Simulation summary

[LDA] zinc-blende MgSe in F-43m: calculated largest gap near E_F = 2.557 eV, calculated energy gap between occupied and unoccupied states = 2.557 eV; vs experiment: band gap 4.0 eV (zincblende)
[r2SCAN+D3(BJ)] Cu3 Nb2 O8 in P-1 (remark: not the ground state): calculated largest gap near E_F = 1.110 eV, calculated energy gap between occupied and unoccupied states = 0.715 eV; vs experiment: Cu3 Nb2 O8 (P-1): band gap 2.5 eV (film, 145 nm, 295 K, UV-vis absorption edge)
[evGW@r2SCAN] CaTi2O4-type MgAl2O4: calculated largest gap near E_F = 8.906 eV, calculated energy gap between occupied and unoccupied states = 8.906 eV
[SOGGA11-X] CaGe2O5 in Pbam, Au substituting for Ge (6-fold site), 1 in 8: calculated largest gap near E_F = 3.853 eV, calculated energy gap between occupied and unoccupied states = 3.853 eV, net spin magnetic moment per cell = 1 Bohr magnetons, highest spin moment of any atom = 0.368 Bohr magnetons
[DD-RSH-CAM] fergusonite YNbO4 in C2/c, Cu substituting for Nb, 1 in 4: calculated largest gap near E_F = 3.093 eV, calculated energy gap between occupied and unoccupied states = 2.921 eV; vs experiment: undoped YNbO4 (monoclinic fergusonite, C2/c): band gap 4.55 eV (powder, UV-vis diffuse reflectance)
[EV93] Ga3 In3 N8 Sc2 in P3m1, Cd at the Ga position (CdGa) (site 1 of 3), 1 in 12: calculated largest gap near E_F = 0.807 eV, calculated energy gap between occupied and unoccupied states = 0.000 eV
[PBE0] zircon-type ZrSiO4, Li at the Zr position (LiZr), 1 in 6: calculated largest gap near E_F = 5.099 eV, calculated energy gap between occupied and unoccupied states = 0.000 eV, net spin magnetic moment per cell = 3 Bohr magnetons, highest spin moment of any atom = 0.390 Bohr magnetons; vs experiment: undoped ZrSiO4 (I41/amd): band gap 7.1 eV (estimate from synchrotron-excited luminescence spectra)
[HSE06] Hf3 S5 Se3 Ti1, neutral vacancy on the Se sublattice (VSe) (site 1 of 3) in a sheet, 36-atom cell (remark: doubtful): calculated largest gap near E_F = 0.807 eV, calculated energy gap between occupied and unoccupied states = 0.807 eV, net spin magnetic moment per cell = 2 Bohr magnetons